First-principles data

At the HSE06 hybrid DFT level, SrTaNO2 (space group I4cm, No. 108) shows a mean atomic volume of 13.1 Å³/atom.
At the r2SCAN+rVV10 level, KCoO2 (space group P4/nmm, No. 129) (+2% (001) biaxial strain) (remark: not the ground state) shows a net magnetic moment μ of 1.00 Bohr magnetons per atom.
At the r2SCAN+D3(BJ)-ATM level, FrInSe2 (space group R-3m, No. 166) shows a mean atomic volume of 31.0 Å³/atom.
At the HSE06 hybrid DFT level, YIn5Bi2O14 (space group C2/m, No. 12) shows a calculated bandgap of 1.69 eV.
According to rVV10, TlCdFCl2 (space group P2_1/m, No. 11) has a density of 5.468 g/cm3, a mean distance to the closest neighbouring atom of 2.476 angstrom, a cell length a of 7.785 angstrom, a unit cell dimension b of 3.985 angstrom, a c of 8.248 angstrom and a β (conventional cell) of 105.1 °.
At the HSE06 hybrid DFT level, V2GeC MAX phase (remark: without LO-TO splitting) shows a highest optical phonon frequency at Γ of 673 cm⁻¹.
According to DFT (PBEsol), HfZrNb2Ge2 (space group I4mm) has a formation energy of -0.72 eV/atom.
At the r2SCAN meta-GGA level, Nb2Pd (space group P4/nmm, No. 129) (at the lattice parameters of V2Pd) shows a ρλ along the c-axis of 10.60 10⁻¹⁶ Ω m².
According to HSE06 hybrid DFT, BaScAgSe3 (space group Cmcm) has a softest optical mode frequency at q = 0 (negative if unstable) of 44.21 cm⁻¹.
At the DFT (PBEsol) level, Al5NP4 (space group I-4, No. 82) shows a hole effective mass (harmonic mean over directions) of 0.840 mₑ, a G_Hill of 52.73 GPa, a Hill Young's modulus EH of 134.9 GPa, a stiffness matrix element C11 of 160.1 GPa and a stiffness matrix element C12 of 65.17 GPa.
According to r2SCAN meta-GGA, TiNbAlC (space group P-3m1, No. 164) has a mean atomic volume of 14.2 Å³/atom.
According to r2SCAN+D4, MgZn3Te4 (space group P-43m) has a softest optical mode frequency at q = 0 (negative if unstable) of 54.84 cm⁻¹, an ε∞ (isotropic average) of 7.021, a n_avg (long-wavelength limit, mean over directions) of 2.650 and a linear birefringence (e-ray index minus o-ray index) of 0.000.
At the PET-OMat-S (machine-learned potential) level, Heusler YAu2In (space group Fm-3m, No. 225) shows a softest optical mode frequency at q = 0 (negative if unstable) of 62.53 cm⁻¹.
At the r2SCAN meta-GGA level, Ag4LiI5 (space group R-3m) shows a calculated bandgap of 1.57 eV.
At the DFT (PBEsol) level, CdHgZn2S4 (space group Cm) (-0.75% uniaxial strain along [010]) shows a softest optical mode frequency at q = 0 (negative if unstable) of 28.39 cm⁻¹.
According to r2SCAN+D3(BJ), RbKPb2Sb2 (space group P4mm, No. 99) has a density of states within about 0.2 eV of the Fermi energy of 0.283 states/eV per atom.
According to r2SCAN meta-GGA, Al2TeSe4 (space group I4/m, No. 87) (uniaxial strain ∥ [110]: -3%) has a softest optical mode frequency at q = 0 (negative if unstable) of 91.31 cm⁻¹, an ε∞ (isotropic average) of 7.824 and a n_avg (long-wavelength limit, mean over directions) of 2.797.
Measurements on HfS2 (hexagonal, P-3m1) find a density of 6.03 g/cm³ (theoretical density). According to r2SCAN+rVV10, HfS2 (space group P63mc) has a density of 5.930 g/cm3, a mean distance to the closest neighbouring atom of 2.542 angstrom, a cell length a of 3.633 angstrom, a c of 11.89 angstrom and a mean bond length between the S site and its 3 nearest neighbours of 2.542 angstrom.
According to HISS+SOC, KAuBr2 (space group P6_3/mmc, No. 194) has a calculated bandgap of 4.72 eV.
According to LDA (VWN), Zr3Ir6FeCo2 (space group C2/m, No. 12) (remark: not the ground state) has a density of states within about 0.4 eV of the Fermi energy of 1.006 states/eV per atom, a spin polarisation in the vicinity of the Fermi level of -14.33 % and a largest local magnetic moment (spin contribution) of 1.826 μB.
According to Stillinger-Weber (force field), Zn6HgSe3Te4 (space group R3m, No. 160) has a softest optical mode frequency at q = 0 (negative if unstable) of 23.81 cm⁻¹.
According to rMS-RPBEl, TiNbGaC (space group P-6m2, No. 187) has a formation energy of -0.74 eV/atom.
At the N12 level, MgHg4STe4 (space group Imm2, No. 44) (remark: without LO-TO splitting) shows a highest optical phonon frequency at Γ of 289 cm⁻¹.
When SiSe2 (phase not stated) is measured, the band gap is 2.4 eV. At the DFT-LDA level, SiSe2 (space group P2_1/c, No. 14) shows a calculated bandgap of 2.19 eV.
At the HSE06 hybrid DFT level, ZrNbC2 (space group R3m) (remark: without LO-TO splitting) shows a highest optical phonon frequency at Γ of 689 cm⁻¹.
According to r2SCAN meta-GGA, Mo2AlC (space group R-3m, No. 166) (at the lattice parameters of Ti2AlC) has a mean distance to the closest neighbouring atom of 2.306 angstrom and a mean bond length between the Mo site and its 3 nearest neighbours of 2.114 angstrom.
According to DFT (PBEsol), Ag2Cu3Ge (space group R-3m, No. 166) has a ρλ along the c-axis of 7.921 10⁻¹⁶ Ω m².
According to PET-OMat-S+D3(BJ) (machine-learned potential), CsGaGeSeS3 (space group P1) has a formation energy of -0.73 eV/atom.
According to r2SCAN+rVV10, Zr3SSe5 (space group P3m1, No. 156) (remark: without LO-TO splitting) has a highest optical phonon frequency at Γ of 314 cm⁻¹.
In the lab, KBiS2 (R-3m) shows a band gap of 1.55 eV (powder, diffuse reflectance). According to r2SCAN meta-GGA, KBiS2 (space group P-3m1, No. 164) has a calculated bandgap of 1.58 eV.
At the PET-OMat-S (machine-learned potential) level, Nb2Au (space group I4/mcm, No. 140) shows a softest optical mode frequency at q = 0 (negative if unstable) of 43.35 cm⁻¹.
According to DFT (PBEsol), Ag2ZnSiO4 (space group I-42m, No. 121) has a softest optical mode frequency at q = 0 (negative if unstable) of -26.91 cm⁻¹.